| crystal | space group | case | functional | remark | result | expt. |
|---|---|---|---|---|---|---|
| C4H12Br4FeP | F-43m, #216 | -1% biaxial strain in the (001) plane | r2SCAN+rVV10 | - | maximum local spin moment 3.858 μ_B | - |
| AuKS2O8 | P-1, #2 | - | PBEsol | - | average volume per atom 14.4 A^3/atom | AuKS2O8 (C2/c): volume = 13.87 Å³/atom (diffraction) |
| Ba2TlKBr6 | R3, #146 | - | PET-OMAD-S (machine-learned potential) | without LO-TO splitting | highest optical phonon frequency at Γ 129 cm⁻¹ | - |
| HfTiVN4 | Cmc21 | - | PET-OMat-S (machine-learned potential) | - | isotropic shear modulus μ (Hill approximation) 145.9 GPa; Hill-averaged Young's modulus 351.1 GPa; polycrystalline Poisson's ratio ν (Hill average) 0.204; isotropic aggregate VP 7.084 km/s; polycrystalline transverse sound velocity 4.322 km/s; θD^el 656.9 K | - |
| RhSbS | Pmn21, #31 | on the lattice of RhAsS | HSE06 | - | calculated minimum direct band gap 1.403 eV | - |
| Nb2Hf2B3 | C2/m, #12 | on the lattice of Hf2Nb2C3 | PBEsol | - | density of states N(E) averaged over approximately EF ± 0.2 eV 0.493 states/eV per atom | - |
| HgLi2SiS2Se2 | Fmm2, #42 | - | r2SCAN+D3(BJ) | - | average volume per atom 21.8 A^3/atom | - |
| Ni3O | P6322 | on the lattice of Ni3N | r2SCAN | - | net magnetization 0.68 μB/atom | - |
| Ga2TeS | P3m1 | P3m1 order with 33% unlike pairs | r2SCAN+D3(BJ) | - | average volume per atom 25.9 A^3/atom | - |
| Al2Co3Ta3 | R32, #155 | - | MACE-MPA-0 (machine-learned potential) | - | isotropic shear modulus μ (Hill approximation) 42.60 GPa; Hill-averaged Young's modulus 119.5 GPa; C11 270.8 GPa; C12 205.1 GPa; C13 145.4 GPa; C33 312.2 GPa | - |
| TaNb2W4Cu | R-3m | - | HSE12s | - | calculated bandgap 0.00 eV | - |
| NbLi3O4 | C2/m, #12 | - | optPBE-vdW | - | average volume per atom 9.5 A^3/atom | volume = 9.48 Å³/atom (300 K, diffraction) |